DFT results

Within r2SCAN+D4, tetragonal SrAl$_{4}$ (100) (#139) (13.2 Å thick film) is found to have a work function of 3.7 eV. Experimentally, SrAl4 (body-centred tetragonal, I4/mmm) has a work function of 3.05 eV (film, (001) face, UPS secondary electron cutoff).